With HSE, we obtain for MgPd5Cd2 (I4/mmm) a density of states within about 0.2 eV of the Fermi energy of 0.176 states/eV per atom, a GH of 41.36 GPa, a VRH Young's modulus of 111.8 GPa, a C11 of 192.2 GPa, a C12 of 61.91 GPa and a C13 of 119.6 GPa.
Calculations on Fe3Sn2 (R-3m) (+3% biaxial strain in the (0001) plane, other dimensions held) with mBEEF yield a net magnetic moment μ of 1.40 μB/atom. As measured, unstrained Fe3Sn2 (R-3m) has a net moment of 1.18 μB/atom (roughly, at 5 K).
Calculations on GaAl3P2As2 (Amm2) (-1.6% (010) biaxial strain) with HSE yield a distance from gallium to the furthest atom in its first coordination sphere of 2.436 angstrom and a strain along the (010) plane normal of 1.002 %.
Calculations on In5AlAs2P4 (P1) (under biaxial strain of +1% in the (010) plane, other dimensions fixed) with PET-OMAD-S+D3(BJ) (machine-learned potential) yield a strain energy of 2.307 meV per atom and a mean in-plane stress σ∥ (positive = tensile) of 1.467 GPa.
Calculations on Hg2Zn3SSe4 (R3m) (at the lattice parameters of Cd2Zn3SSe4) with HSE yield a theoretical minimum direct band gap of 0.948 eV.
Calculations on double perovskite Cs2NaYbCl6 (+2.4% (001) biaxial strain) with PET-OMat-S (machine-learned potential) yield a cell volume per atom of 32.8 Å³/atom.
With WC, we obtain for Mn2Pd12BiSb (I4/mmm) (spin-polarized, FM) a net magnetic moment μ of 0.59 μB/atom.
Calculations on In5BiSe9 (Cm) with r2SCAN+D3(BJ) yield a cell volume per atom of 26.3 Å³/atom.
Calculations on Pt5S8Se2 (P-3m1) (at 1.5 GPa) with rev-vdW-DF2 yield a cell volume per atom of 17.9 Å³/atom.
Calculations on C4H2N4S4 (C2/c) (at 3 GPa) with DFT-LDA yield a direction-averaged hole mass mh (harmonic mean) of 2.507 mₑ.
Calculations on WMn2B4 (Immm) (+4.5% biaxial strain in the (010) plane) with PBEsol+DMFT yield a largest paramagnetic-state d-shell local moment at long times of 1.429 Bohr magnetons and a max. instantaneous d moment of 2.316 Bohr magnetons.
Calculations on R-niobium pentoxide (under biaxial strain of +2% in the (010) plane, other dimensions fixed) with HSE yield a theoretical minimum direct band gap of 4.429 eV, a direction-averaged hole mass mh (harmonic mean) of 1.931 mₑ, a strain energy of 10.40 meV per atom and a mean in-plane stress σ∥ (positive = tensile) of 5.997 GPa. Measurements on unstrained Nb2O5 (orthorhombic, Pbam) find a band gap of 3.5 eV.
Calculations on BaCoBi2 (Cmcm) with GGA-PBEsol yield a cell volume per atom of 27.5 Å³/atom.
Calculations on Ba3SnTe4 (Pmm2) with HSE yield a theoretical minimum direct band gap of 1.515 eV.
With r²SCAN, we obtain for LiAlTiSe4 (I-4) a theoretical energy gap of 1.79 eV.
Calculations on BaRa2In3Si3H3 (R3) with rMS-RPBEl yield a cell volume per atom of 24.7 Å³/atom.